First-principles data

MgAgSbO4 (space group I-4, No. 82); DFT-HSE06; m_e* 0.42 m_0
LuTeF (space group R-3m); DFT-HSE06; heat of formation -2.66 eV/atom
Zr2GeSnO8 (space group I-4); N12; heat of formation -2.55 eV/atom
InPd (space group Pm-3m, No. 221), -2% equibiaxial strain in (111); WC; computed band gap 0.00 eV; vs lab value: unstrained InPd (B2, Pm-3m): band gap 0 eV (a metal, no gap)
SnTlAgCl3F3 (space group P1, No. 1); DFT (LDA) (remark: doubtful: it includes the strain energy of another functional's geometry); heat of formation -1.57 eV/atom
LaRu2AsP (space group I4mm); SevenNet-0 (machine-learned potential); volume 18.7 A^3/atom
Zn3Zr2Nb (space group P4/mmm, No. 123); DFT-r2SCAN; DOS within ~0.2 eV of E_F 0.561 states/eV per atom; ħω_p (directional average) 2.924 eV; bare in-plane plasma frequency ω_p,ab 3.278 eV; directionally averaged resistivity–mean free path product 19.18 10⁻¹⁶ Ω m²; (ρλ)_ab 15.81 10⁻¹⁶ Ω m²
Zr2In (space group I4/mmm); SG4; volume 22.0 A^3/atom
Al7Ag (space group P2/m, No. 10); DFT-HSE06; heat of formation 0.00 eV/atom
baddeleyite-type TaNO; DFT-r2SCAN; computed lowest direct band-gap energy E_dir 2.579 eV; vs lab value: smallest direct gap 2.67 eV (powder, optical)
TiMoRuPt (space group Pmmm); DFT-HSE06 (remark: doubtful: it includes the strain energy of another functional's geometry); heat of formation -0.44 eV/atom
BC8 silicon, at 1.5 GPa; TPSS; computed band gap 0.00 eV; vs lab value: Si (Ia-3) at ambient pressure: band gap 0.03 eV (far-infrared transmission)
CGe (space group C2/m, No. 12); PET-OMat-S (machine-learned potential); volume 12.4 A^3/atom
AgTiMg4 (space group P4/mmm, No. 123); r2SCAN+rVV10; heat of formation 0.01 eV/atom
SnTiSe4 (space group C2/m, No. 12), -1.2% equibiaxial strain in (100); r2SCAN+D3(BJ); lowest zone-center optical phonon frequency (negative if imaginary) -28.60 cm^-1
PtSn2S4Se2 (space group C2/m, No. 12); DFT-r2SCAN; computed lowest direct band-gap energy E_dir 1.363 eV
RbCdLaF6 (space group P312); SevenNet-0 (machine-learned potential) (remark: without LO-TO splitting); top zone-centre optical mode 387 cm^-1
RuNb2Ta (space group F-43m, No. 216); r2SCAN+rVV10; volume 16.5 A^3/atom
CsKAuP (space group Ama2), on the lattice of RbKAuP; DFT-r2SCAN (remark: doubtful); relative permittivity ε_r (electronic contribution, averaged over directions) 6.423; long-wavelength refractive index n_∞ averaged over polarisation directions 2.534
chalcopyrite zinc germanium arsenide (space group I-42d, No. 122), uniaxially strained by -2% along [100]; DFT-HSE06; computed band gap 1.00 eV; vs lab value: unstrained ZnGeAs2 (chalcopyrite, I-42d): band gap 1.15 eV (at Γ)
Zn4Cd2SOTe4 (space group C2, No. 5); SevenNet-0+D3(BJ) (machine-learned potential) (remark: without LO-TO splitting); top zone-centre optical mode 316 cm^-1
Sn4CuNi (space group P4/mmm, No. 123); DFT-PBEsol; lowest zone-center optical phonon frequency (negative if imaginary) 61.33 cm^-1
inverse Heusler AlCoTi2; WC; DOS within ~0.2 eV of E_F 1.039 states/eV per atom; ⟨v_F⟩ 1.430 10⁵ m/s; spin polarization near the Fermi level 99.14 %; largest atomic spin magnetic moment 1.077 Bohr magnetons
Ba2Ir2CoRhB4 (space group C222); SCAN+rVV10; DOS within ~0.2 eV of E_F 0.237 states/eV per atom